DFT results

We ran HSEsol on bismuth tantalate (BiTaO4) (space group P2/c, #13) and found that its theoretical lowest direct band-gap energy E_dir is 3.831 eV and its reciprocal of the direction-averaged inverse hole effective mass is 0.795 m₀. In experiments on BiTaO4 (P-1), the band gap is 3.06 eV (powder, UV-vis diffuse reflectance).
When C7H6N4O (space group P-1, #2) is calculated with r2SCAN+D3(BJ), the density ρ is 1.460 g/cc, the mean distance to the closest neighbouring atom is 1.209 Å, the length of lattice vector a is 4.085 Å, the b-axis length is 7.958 Å, the c is 11.79 Å and the ⟨d⟩ from the O site to its 2 NNs is 1.378 Å.
When Y2NiGe3 (space group P6/mmm) is calculated with DFT (PBEsol), the average volume per atom is 19.1 Å³ per atom.
We ran r2SCAN+D3(BJ) on HfZr3STe7 (space group P3m1, #156) (ε_biax = -0.8% in the (0001) plane) and found that its average volume per atom is 29.4 Å³ per atom.
When Sn2GeS6 (space group P-3m1, #164) is calculated with rev-vdW-DF2, the formation energy is -0.43 eV atom⁻¹.
When niobium diselenide (NbSe2) (space group P63mc, #186) is calculated with HSE06+D3(BJ), the DOS within ~0.4 eV of E_F is 0.613 states/eV per atom.
We ran PET-OMat-S (machine-learned potential) on CrFe5Ga2 (space group I4/mmm) (remark: without LO-TO splitting) and found that its highest Γ-point phonon frequency is 298 cm⁻¹.
We ran DFT (PBEsol) on Co2NiIn3 (space group P4/mmm) and found that its magnetic moment per atom is 0.19 Bohr magnetons per atom.
When PbBPO5 (space group P3121) is calculated with MS-B86bl, the average volume per atom is 12.3 Å³ per atom. As measured, it has a volume of 11.55 Å³/atom (diffraction).
We ran r2SCAN50 on AuCdAlTe3 (space group Cm) and found that its theoretical lowest direct band-gap energy E_dir is 2.991 eV.
When Fe3Pd8 (space group C2/m, #12) is calculated with DFT (PBEsol), the average volume per atom is 13.9 Å³ per atom.
We ran mBEEF on YFe2Al2 (space group I4/mmm, #139) and found that its average volume per atom is 16.8 Å³ per atom.
When BaVO3 (space group Pm-3m) (+1.5% uniaxial strain along [111]) is calculated with MACE-MPA-0 (machine-learned potential), the average volume per atom is 13.0 Å³ per atom.
When CuGa4MnSe8 (space group R3m, #160) (ε_biax = +3% in the (0001) plane) is calculated with SevenNet-0 (machine-learned potential), the strain energy E_s is 13.48 meV per atom and the mean in-plane normal stress in the tension-positive convention is 3.199 GPa.
We ran SevenNet-l3i5 (machine-learned potential) on Ag2ScAlO4 (space group R-3m, #166) and found that its C44 is 13.76 GPa and its Poisson's ratio from the Hill-averaged bulk and shear moduli is 0.365.
We ran DFT (PBEsol) on ZnAl2SnN4 (space group Pm) and found that its formation energy is -0.69 eV atom⁻¹.